| Crystal | Space group | Case | Theory | Remark | Result | observed |
|---|---|---|---|---|---|---|
| orthorhombic ordered In<sub>0.5</sub>Ga<sub>0.5</sub>As | #33 | - | DFT (r2SCAN) | - | V/N 25 Å³ per atom | - |
| La4Si2PO8Cl | P21/m | (100) surface | r²SCAN+rVV10 | - | semilocal IP 4.23 eV; EA (semi-local DFT) 1.80 eV | - |
| NaAlO2 | P41212 | - | DFT (r2SCAN) | - | shear modulus G 43 GPa; Young's modulus (Y) 110 GPa | - |
| SrSnN2 | I-42d | - | hybrid DFT (HSE06) | - | calculated direct gap E<sub>g</sub>^dir 2.18 eV | - |
| monoclinic Er<sub>4</sub>Mg<sub>3</sub>Si<sub>2</sub> | #10 | (10-2) slab | DFT (r2SCAN) | - | surface energy γ 1.0 J/m2 | - |
| half-Heusler ScRhTe | - | - | r²SCANh | - | V/N 20 Å³ per atom | - |
| orthorhombic Cu<sub>2</sub>WTe<sub>4</sub> | #50 | - | r²SCAN+rVV10 | - | theoretical density 6.96 g/cm³; E<sub>compound</sub> − E<sub>competing</sub> phases 39 meV per atom; cohesive energy (E<sub>coh</sub>) 3.86 eV atom⁻¹ | - |
| trigonal IrSi<sub>2</sub> | #164 | - | hybrid DFT (HSE06) | - | calculated E<sub>g</sub> 0.0 eV | - |
| tetradymite-type Sb2Te2Se | R-3m | - | r²SCAN+rVV10 | - | V/N 31 Å³ per atom | volume = 30.32 Å³/atom (302 K, diffraction) |
| cubic Sr<sub>4</sub>GeP<sub>4</sub> | #218 | (100) slab | DFT (r2SCAN) | may be polar | surface energy γ 0.6 J/m2 | - |
| triclinic Sn<sub>2</sub>(AsO<sub>4</sub>)(PO<sub>4</sub>)(OH)<sub>2</sub>·2H<sub>2</sub>O | #1 | - | r²SCAN+rVV10 | - | hole self-trapping energy 1.25 eV; energy of the self-trapped hole level above the valence band maximum 2.96 eV; energy level above the VBM of a hole self-trapped on O 2.96 eV | - |
| ZrCl4 | P21212 | - | hybrid DFT (HSE06) | - | calculated direct gap E<sub>g</sub>^dir 4.49 eV | - |